DFT results

* zinc-blende tantalum(IV) carbide: PBE second-order elastic constant C44 84.97 GPa
* Si5C3Ge2 (R3m): MACE-MPA-0 (machine-learned potential) second-order elastic constant C44 36.31 GPa
* Al4GaInN6 (P3m1): SevenNet-0 (machine-learned potential) second-order elastic constant C44 81.78 GPa
* L12 PbPt3 (Pm-3m), on the lattice of Pt3Sn: PBEsol second-order elastic constant C44 82.37 GPa, Poisson's ratio from the Hill-averaged bulk and shear moduli 0.381, aggregate compressional wave velocity V_P 4.155 km s⁻¹, transverse sound velocity v_t of the polycrystalline aggregate 1.822 km s⁻¹, θ_D from the mean sound velocity 242.7 K
* Nb2CSi (R-3m): SevenNet-0 (machine-learned potential) second-order elastic constant C44 82.13 GPa, Poisson's ratio from the Hill-averaged bulk and shear moduli 0.358, aggregate compressional wave velocity V_P 6.535 km s⁻¹, transverse sound velocity v_t of the polycrystalline aggregate 3.069 km s⁻¹, θ_D from the mean sound velocity 423.5 K
* B2NP (P-6m2): LDA (remark: doubtful) second-order elastic constant C44 10.66 GPa, Poisson's ratio from the Hill-averaged bulk and shear moduli 0.289
* Cd3Ni (Pm-3m): PBE second-order elastic constant C44 45.17 GPa, Poisson's ratio from the Hill-averaged bulk and shear moduli 0.366, aggregate compressional wave velocity V_P 3.830 km s⁻¹, transverse sound velocity v_t of the polycrystalline aggregate 1.759 km s⁻¹, θ_D from the mean sound velocity 226.8 K
* ordered AlP0.5As0.5 (R3m): PET-OMat-S (machine-learned potential) second-order elastic constant C44 37.88 GPa
* platinum: PBEsol second-order elastic constant C44 78.81 GPa, Poisson's ratio from the Hill-averaged bulk and shear moduli 0.393, aggregate compressional wave velocity V_P 4.158 km s⁻¹, transverse sound velocity v_t of the polycrystalline aggregate 1.746 km s⁻¹, θ_D from the mean sound velocity 238.1 K [experiment: C44 76.5 GPa (fcc), Poisson's ratio 0.377, longitudinal speed of sound 3.96 km/s (298 K), transverse speed of sound 1700 m/s (298 K, approximate typical value), Debye temperature 226 K (from elastic constants)]
* Fe3MnY4Si4 (P-4m2): PET-OMat-S (machine-learned potential) second-order elastic constant C44 46.62 GPa, Poisson's ratio from the Hill-averaged bulk and shear moduli 0.254, aggregate compressional wave velocity V_P 5.263 km s⁻¹, transverse sound velocity v_t of the polycrystalline aggregate 3.023 km s⁻¹, θ_D from the mean sound velocity 382.3 K
* TaSi (Fm-3m): optB88-vdW second-order elastic constant C44 38.01 GPa, Poisson's ratio from the Hill-averaged bulk and shear moduli 0.300, aggregate compressional wave velocity V_P 5.024 km s⁻¹, transverse sound velocity v_t of the polycrystalline aggregate 2.684 km s⁻¹, θ_D from the mean sound velocity 346.4 K
* VHfO4 (R-3m): SevenNet-0 (machine-learned potential) second-order elastic constant C44 128.3 GPa, Poisson's ratio from the Hill-averaged bulk and shear moduli 0.354, aggregate compressional wave velocity V_P 6.718 km s⁻¹, transverse sound velocity v_t of the polycrystalline aggregate 3.189 km s⁻¹, θ_D from the mean sound velocity 495.4 K
* ordered InP0.8As0.2 (R3m): PET-MAD-S 1.6 (machine-learned potential) second-order elastic constant C44 24.88 GPa
* ordered Cd0.2Zn0.8O (I-4m2): SevenNet-0 (machine-learned potential) second-order elastic constant C44 48.05 GPa, Poisson's ratio from the Hill-averaged bulk and shear moduli 0.384, aggregate compressional wave velocity V_P 5.355 km s⁻¹, transverse sound velocity v_t of the polycrystalline aggregate 2.324 km s⁻¹, θ_D from the mean sound velocity 330.4 K
* ordered Cd0.5Zn0.5S0.75Se0.25 (P3m1): MACE-MPA-0 (machine-learned potential) second-order elastic constant C44 14.16 GPa
* MgMn6Ga3As3 (P-6m2): PET-OMat-S (machine-learned potential) second-order elastic constant C44 55.47 GPa, Poisson's ratio from the Hill-averaged bulk and shear moduli 0.249, aggregate compressional wave velocity V_P 5.563 km s⁻¹, transverse sound velocity v_t of the polycrystalline aggregate 3.218 km s⁻¹, θ_D from the mean sound velocity 437.7 K
* Ge3SSe2 (P-3m1): MACE-MPA-0 (machine-learned potential) second-order elastic constant C44 53.00 GPa, Poisson's ratio from the Hill-averaged bulk and shear moduli 0.281, aggregate compressional wave velocity V_P 4.568 km s⁻¹, transverse sound velocity v_t of the polycrystalline aggregate 2.520 km s⁻¹, θ_D from the mean sound velocity 299.1 K
* Ga5NP4 (R3m): GFN1-xTB (tight binding) second-order elastic constant C44 33.09 GPa, Poisson's ratio from the Hill-averaged bulk and shear moduli 0.278, empirical Vickers hardness estimate 5.592 GPa, aggregate compressional wave velocity V_P 5.556 km s⁻¹, transverse sound velocity v_t of the polycrystalline aggregate 3.083 km s⁻¹, θ_D from the mean sound velocity 372.1 K
* PtNiFe6 (P4/mmm): PET-OMat-S (machine-learned potential) (remark: doubtful: it relaxed to a cell whose proportions differ from the given one's by over 8%) second-order elastic constant C44 95.94 GPa
* AlAgSi2N4 (I-4): PET-OMAD-S+D3(BJ) (machine-learned potential) second-order elastic constant C44 112.4 GPa, Poisson's ratio from the Hill-averaged bulk and shear moduli 0.313, aggregate compressional wave velocity V_P 8.356 km s⁻¹, transverse sound velocity v_t of the polycrystalline aggregate 4.357 km s⁻¹, θ_D from the mean sound velocity 666.2 K
* AlGaInP3 (P3m1): PET-OMAD-S (machine-learned potential) second-order elastic constant C44 31.54 GPa, Poisson's ratio from the Hill-averaged bulk and shear moduli 0.288, empirical Vickers hardness estimate 5.512 GPa, aggregate compressional wave velocity V_P 5.649 km s⁻¹, transverse sound velocity v_t of the polycrystalline aggregate 3.083 km s⁻¹, θ_D from the mean sound velocity 365.7 K
* In2CaSi2O8 (P-3c1): MACE-MPA-0 (machine-learned potential) second-order elastic constant C44 23.02 GPa
* Heusler Pd2LiSi: AM05 second-order elastic constant C44 85.36 GPa, Poisson's ratio from the Hill-averaged bulk and shear moduli 0.361, aggregate compressional wave velocity V_P 5.247 km s⁻¹, transverse sound velocity v_t of the polycrystalline aggregate 2.445 km s⁻¹, θ_D from the mean sound velocity 351.8 K [experiment: Debye temperature 230 K (polycrystal, calorimetric, T³ term of the low-temperature heat capacity)]
* TaSi2CGe2 (P3m1): PET-OMat-S (machine-learned potential) second-order elastic constant C44 36.11 GPa
* La2RuMnO6 (Fm-3m): LDA second-order elastic constant C44 20.80 GPa, largest on-site spin moment 2.208 μB
* TaSi2C3 (P3m1): SevenNet-0 (machine-learned potential) second-order elastic constant C44 57.78 GPa, Poisson's ratio from the Hill-averaged bulk and shear moduli 0.327, aggregate compressional wave velocity V_P 6.963 km s⁻¹, transverse sound velocity v_t of the polycrystalline aggregate 3.528 km s⁻¹, θ_D from the mean sound velocity 519.2 K
* V3ZrC4 (R-3m): PET-MAD-S 1.6 (machine-learned potential) second-order elastic constant C44 196.2 GPa, Poisson's ratio from the Hill-averaged bulk and shear moduli 0.212, aggregate compressional wave velocity V_P 8.725 km s⁻¹, transverse sound velocity v_t of the polycrystalline aggregate 5.272 km s⁻¹, θ_D from the mean sound velocity 806.5 K
* Ba2TaSnO6 (P4/mmm): SevenNet-l3i5 (machine-learned potential) second-order elastic constant C44 69.17 GPa
* Ge3Hf3N8 (P-6): PET-OMAD-S (machine-learned potential) second-order elastic constant C44 31.75 GPa, Poisson's ratio from the Hill-averaged bulk and shear moduli 0.378, aggregate compressional wave velocity V_P 5.189 km s⁻¹, transverse sound velocity v_t of the polycrystalline aggregate 2.298 km s⁻¹, θ_D from the mean sound velocity 316.4 K
* Y3Pt4 (R-3): PET-OMat-S (machine-learned potential) second-order elastic constant C44 28.55 GPa, Poisson's ratio from the Hill-averaged bulk and shear moduli 0.382, aggregate compressional wave velocity V_P 3.531 km s⁻¹, transverse sound velocity v_t of the polycrystalline aggregate 1.541 km s⁻¹, θ_D from the mean sound velocity 188.4 K
* hcp Cd (P63/mmc): SevenNet-l3i5 (machine-learned potential) second-order elastic constant C44 1.95 GPa, Poisson's ratio from the Hill-averaged bulk and shear moduli 0.430, aggregate compressional wave velocity V_P 2.144 km s⁻¹, transverse sound velocity v_t of the polycrystalline aggregate 0.752 km s⁻¹, θ_D from the mean sound velocity 89.42 K [experiment: C44 18.5 GPa (hcp, single crystal), Poisson's ratio 0.3 (293 K, isotropic solid), longitudinal speed of sound 2800 m/s (typical value), transverse speed of sound 1.5 km/s (293 K, isotropic solid), Debye temperature 209 K (A3)]
* SnGe6Pb (P3m1): SevenNet-0 (machine-learned potential) second-order elastic constant C44 8.63 GPa, Poisson's ratio from the Hill-averaged bulk and shear moduli 0.391, aggregate compressional wave velocity V_P 3.042 km s⁻¹, transverse sound velocity v_t of the polycrystalline aggregate 1.287 km s⁻¹, θ_D from the mean sound velocity 142.8 K